HSE06 run on TaAl6, (101)-oriented film, about 8 Å thick ({771} on the underlying cubic axes), with In for the outermost Al finished: E_vac − E_F = 4.2 eV
TASK run on rutile SnO2 [P42/mnm], Na substituting for Sn, 12.5% Na finished: calculated largest energy gap near the Fermi level = 2.132 eV, calculated electronic gap between occupied and empty levels = 0.000 eV; vs experiment: undoped SnO2 (P42/mnm): band gap = 3.6 eV (300 K, optical)
PBEsol run on Rb4HCl2Br [P2/m], neutral Cl vacancy (site 1 of 2), 32-atom cell finished: total spin moment m_s of the cell = 1 μ_B, maximum site-projected spin moment = 0.023 μ_B
HSE06 run on Nb2Co7, (001) film, about 12 Å thick, with Ni for the outermost Co finished: mean density of states in a window of roughly ±0.2 eV centred on E_F = 0.440 states/eV per atom, spin polarization near E_F = -2.32 %, maximum site-projected spin moment = 1.961 μ_B